First-principles data

| Formula | Space group | Case | Theory | Remark | Calculated Eg [eV] | measured |
|---|---|---|---|---|---|---|
| InB2AlP4 | Pm | - | rMGGAC | - | 0.7 | - |
| RuPdSi | P4/nmm | - | HSE06 | doubtful: it relaxed to a cell whose proportions differ from the given one's by over 8% | 0.0 | - |
| PdIn2 | R-3m | at the lattice parameters of AgIn2 | r2SCAN | - | 0.0 | - |
| NbAs | I41md | +2.4% biaxial strain in the (100) plane | HISS+SOC | - | 0.0 | unstrained NbAs (I41md): band gap = 0 eV (a metal, no gap) |